formula	symmetry	observed	method	remark	result
RbN	P21/m	-	DFT-r2SCAN	the magnetic order is undecided	highest magnetic moment on any atom 0.16 Bohr magnetons; net magnetization 0.00 T; modulus of the electron spin polarization P(EF) 0.00 %; lowest energy among non-FM spin configurations, referenced to FM -3 meV per magnetic atom
BiNiO3	P-1	ordered moment 1.76 μB (for Ni, 5 K, neutron powder diffraction)	r2SCAN+U	-	highest magnetic moment on any atom 1.66 Bohr magnetons; net magnetization 0.00 T; lowest energy among non-FM spin configurations, referenced to FM -57 meV per magnetic atom
K3TiMn2As3S	Cm, No. 8	-	DFT-HSE06	-	computed smallest direct band-gap energy Eg,dir 1.57 eV
TeS7	P2_1/c, No. 14	-	DFT-HSE06	-	computed energy band gap 2.57 eV